Zn$_2$SnGeN$_4$ in Pc, under uniaxial strain of -2% in the [100] direction | DFT (PBEsol) | cell length a 5.228 Å | b lattice parameter 6.617 Å | c-axis lattice parameter 5.655 Å | ρ 6.419 g/cm3 | average nearest-neighbor distance 1.939 Å | shortest Ge–X distance (X in the first shell) 1.851 Å
HfTiZr$_2$O$_8$ in I$\bar{4}$2m | DFT (PBE) | low-frequency dielectric constant 38.2
Sn$_2$FeNbO$_6$ in P4/mmm | DFT (PBEsol) | mean atomic volume 12.0 Å^3/atom
FeIn2S4 in Fd-3m, spins ferromagnetic | r2SCAN meta-GGA | electronic density of states near the Fermi level (within about 0.4 eV) 0.313 states/eV per atom | spin polarization ratio near the Fermi energy -99.90 % | largest local spin magnetic moment μ$_{spin}$ 3.368 μ_B
FeCrSi2 in P21, +1.5% uniaxial strain along [100] | DFT (PBEsol) | magnetization M 0.17 Bohr magnetons per atom
rock-salt RbBr in Fm$\bar{3}$m | r2SCAN meta-GGA | mean atomic volume 41.5 Å^3/atom [observed: volume = 40.65 Å³/atom (diffraction)]
rock-salt NbC in Fm-3m | DFT-LDA | electronic density of states near the Fermi level (within about 0.2 eV) 0.356 states/eV per atom | mean magnitude of the group velocity on the Fermi surface 8.269 10⁵ m/s | G$_H$ 220.5 GPa | modulus of elasticity (Hill average) 542.4 GPa | C$_{11}$ 748.5 GPa | C$_{12}$ 127.8 GPa [observed: shear modulus = 188 GPa (B1, 300 K), Young's modulus = 580 GPa, C11 = 620 GPa (rock salt, single crystal), C12 = 200 GPa (rock salt, single crystal)]
Ca$_2$CuO$_2$Br$_2$, two-dimensional structure, in-plane strain: +0.8%, biaxial | r2SCAN meta-GGA (remark: without LO-TO splitting) | maximum zone-center phonon frequency (no LO-TO splitting) 595 cm-1
NiAs-type MoN in P6$_3$/mmc, under uniaxial strain of -0.5% in the [0001] direction | DFT (PBEsol) (remark: without LO-TO splitting) | maximum zone-center phonon frequency (no LO-TO splitting) 600 cm-1
AgTiV$_2$O$_6$ in Cm | r2SCAN meta-GGA (remark: doubtful: it includes the strain energy of another functional's geometry) | formation energy from the elements -2.42 eV/atom
VCrSi$_2$ in P2$_1$ | DFT (PBEsol) | average nearest-neighbor distance at the 13-coordinate V site 2.644 Å
Ga$_8$PAs$_7$ in Cm, strained +3.6% in shear between [001] and [010] | DFT (PBE) (remark: doubtful: the gap is so narrow that the bands may be inverted) | conduction-band effective mass 0.02 mₑ
ZrNbSi$_2$ in Pmmm, under an applied pressure of 5 GPa | LDA (VWN) | electronic density of states near the Fermi level (within about 0.2 eV) 0.559 states/eV per atom
cuprite Cu$_2$O | PBE+U | mean atomic volume 13.9 Å^3/atom [observed: volume = 12.96 Å³/atom (diffraction)]
ScSbSe2Te, sheet | DFT (PBE) | wavenumber of the lowest-lying optical phonon at the Brillouin zone centre (negative if imaginary) 47.06 cm-1
forsterite (Mg2SiO4) in Pnma, +0.75% uniaxial strain along [100] | DFT (PBE) | mean atomic volume 10.7 Å^3/atom [observed: unstrained Mg2SiO4 (Pnma): volume = 10.31 Å³/atom (77 K, diffraction)]
TaSbO$_5$ in Pm | DFT (PBEsol) | cell length a 3.867 Å | b lattice parameter 3.834 Å | c-axis lattice parameter 6.752 Å | ρ 6.578 g/cm3 | average nearest-neighbor distance 1.924 Å
ZrMoS4 in P-6m2 | PBE+D3(BJ) | formation energy from the elements -1.15 eV/atom
MoSTe in R3m, under an applied pressure of 4 GPa | PBE+D2 | calculated minimum vertical band gap 1.582 eV
CrPbO$_4$ in Cmmm, biaxially strained by +1% in the (001) plane, cell otherwise fixed | DFT (PBEsol) | average nearest-neighbor distance 1.960 Å | shortest Pb–X distance (X in the first shell) 2.146 Å | longest center-to-vertex distance in the Pb coordination polyhedron 2.236 Å
zinc-blende HgSe in F-43m | B3LYP | calculated VBM–CBM gap 0.00 eV [observed: band gap = 0.0 eV (zero-gap material)]
WS$_3$ in Pm$\bar{3}$m, -1.2% (111) biaxial strain | PET-OMAD-S (machine-learned potential) | mean atomic volume 24.8 Å^3/atom
CsTlTiF$_6$ in P3m1 | PBE0 | calculated VBM–CBM gap 6.05 eV
HgPbBi$_2$ in P3m1 | PET-MAD-S 1.6 (machine-learned potential) | mean atomic volume 40.0 Å^3/atom
ZrGeSi$_4$N$_8$ in Pm, biaxially strained by -3.6% in the (001) plane, cell otherwise fixed | GFN1-xTB (tight binding) (remark: doubtful) | conduction-band effective mass 3.71 mₑ
rock-salt LiBr in Fm$\bar{3}$m | r2SCAN meta-GGA | Poisson's ratio (Hill) 0.228 | speed of sound (longitudinal, polycrystalline) 3.915 km/s | transverse sound velocity v$_t$ of the polycrystalline aggregate 2.325 km/s | Debye temperature derived from elastic moduli 278.9 K [observed: Poisson's ratio = 0.256 (298 K, isotropic value quoted from compiled elastic data), longitudinal speed of sound = 3.613 km/s (rock salt, 300 K, Hill average of single-crystal elastic constants, ultrasonic pulse), transverse speed of sound = 2.059 km/s (rock salt, 300 K, Hill average of single-crystal elastic constants, ultrasonic pulse), Debye temperature = 249 K (NaCl structure, 298 K, from elastic constants, from room-temperature elastic constants)]
Ba2SrCrO5 in I4/mcm | PBE+U | formation energy from the elements -2.75 eV/atom
CdZrO3 in R3c, +3% uniaxial strain along [1-100] | HSE06@PBE | calculated minimum vertical band gap 4.038 eV
In2AsSb in P3m1, at 3 GPa | AM05 | wavenumber of the lowest-lying optical phonon at the Brillouin zone centre (negative if imaginary) 25.89 cm-1
HfSn3O6 in P4/mmm, at 4 GPa | HSE06@PBE | calculated VBM–CBM gap 2.81 eV
Zn$_3$Ge$_2$ in P4/mbm, under an applied pressure of 4 GPa | DFT (PBE) | electronic density of states near the Fermi level (within about 0.2 eV) 0.368 states/eV per atom
Cu$_2$GePSb in P4mm | DFT (PBE) | electronic density of states near the Fermi level (within about 0.2 eV) 0.337 states/eV per atom